{"compound": "rutile WO2", "space_group": "P42/mnm", "method": "DFT-PBEsol", "V/N [Å^3/atom]": 11.0, "experiment": "WO2 (P21/c): volume 11.09 Å³/atom (diffraction)"}
{"compound": "cubic BaGd", "space_group": "Pm-3m", "method": "DFT (LDA)", "mass density [g/cm³]": 6.350, "mean NN distance [angstrom]": 3.685, "a [angstrom]": 4.255, "Ba-site bond length averaged over the 8 nearest neighbours [angstrom]": 3.685}
{"compound": "CuI", "space_group": "Fm-3m", "method": "PBE+D3(BJ)", "remark": "doubtful", "average DOS within approximately ±0.2 eV of the Fermi level [states/eV per atom]": 0.262}
{"compound": "LuScTaNbO8", "space_group": "P2", "method": "SevenNet-l3i5+D3(BJ) (machine-learned potential)", "V/N [Å^3/atom]": 12.1}
{"compound": "Pd4SiGe3", "space_group": "Pm", "method": "vdW-DF-cx", "computed band gap Eg [eV]": 0.00}
{"compound": "monoclinic GeSiO4", "space_group": "C2", "system": "6 GPa", "method": "PET-OMat-S (machine-learned potential)", "V/N [Å^3/atom]": 13.5}
{"compound": "aluminium nitride", "method": "DFT-PBE", "V/N [Å^3/atom]": 10.6, "experiment": "volume 10.43 Å³/atom (diffraction)"}
{"compound": "Ti2SnO6", "space_group": "C222", "method": "DFT-PBE", "computed direct band gap [eV]": 3.674}
{"compound": "TaN", "space_group": "P63/mmc", "method": "LDA+SOC", "average DOS within approximately ±0.2 eV of the Fermi level [states/eV per atom]": 0.172}
{"compound": "orthorhombic Al4PAsSb2", "space_group": "Ama2", "method": "MACE-MPA-0 (machine-learned potential)", "bulk elastic modulus [GPa]": 66}
{"compound": "Sc2InN3", "space_group": "P-3m1", "system": "on the lattice of Sc2GaN3", "method": "DFT-HSE06", "computed direct band gap [eV]": 3.399}
{"compound": "LaY", "space_group": "R3m", "system": "-1.5% biaxial strain in the (0001) plane", "method": "AM05", "average DOS within approximately ±0.2 eV of the Fermi level [states/eV per atom]": 1.530}
{"compound": "orthorhombic Mn2PAs", "space_group": "Pmn21", "method": "DFT-PBEsol", "V/N [Å^3/atom]": 12.6}
{"compound": "GeS", "space_group": "R3m", "method": "PET-OMat-S (machine-learned potential)", "V/N [Å^3/atom]": 21.1, "experiment": "GeS (Pnma): volume 20.48 Å³/atom (diffraction)"}
{"compound": "hexagonal Mg4PCl5", "space_group": "P-62m", "method": "PET-OMAD-S (machine-learned potential)", "bulk elastic modulus [GPa]": 36}
{"compound": "Co2ZrSi2", "space_group": "I4/mmm", "method": "DFT-PBEsol", "average DOS within approximately ±0.2 eV of the Fermi level [states/eV per atom]": 0.527}
{"compound": "B20 nickel monosilicide", "space_group": "P213", "method": "DFT-PBEsol", "average DOS within approximately ±0.2 eV of the Fermi level [states/eV per atom]": 0.335}
{"compound": "MgZn2O3", "space_group": "C222", "method": "AM05", "formation energy per atom [eV per atom]": -1.83}
{"compound": "cubic strontium hafnium oxide", "space_group": "Pm-3m", "system": "using the SrTiO3 cell parameters", "method": "DFT-PBEsol", "remark": "without LO-TO splitting", "ω_max(Γ) [cm-1]": 822}
{"compound": "tetragonal barium aluminum niobate", "space_group": "P4/mmm", "method": "DFT-PBEsol", "computed band gap Eg [eV]": 0.34}
{"compound": "GeSi3C3Sn", "space_group": "Pm", "system": "-0.75% uniaxial strain along [001]", "method": "DFT-PBE", "average DOS within approximately ±0.4 eV of the Fermi level [states/eV per atom]": 0.110, "E_strained − E_unstrained [meV/atom]": 0.625, "uniaxial normal stress (compression negative) [GPa]": -1.694}
{"compound": "In4PAs3", "space_group": "Pmm2", "system": "+3.6% biaxial strain in the (001) plane, other dimensions held", "method": "PET-OMat-S (machine-learned potential)", "softest optical mode frequency at q = 0 (negative if unstable) [cm-1]": 52.52}
{"compound": "monoclinic In2GaAl3N6", "space_group": "Cm", "system": "under +4.5% shear between [100] and [010]", "method": "PBE+D3", "computed band gap Eg [eV]": 1.67}
{"compound": "beta′-AgMg", "method": "DFT-PBEsol", "average DOS within approximately ±0.2 eV of the Fermi level [states/eV per atom]": 0.288, "average vF [10⁵ m/s]": 12.60}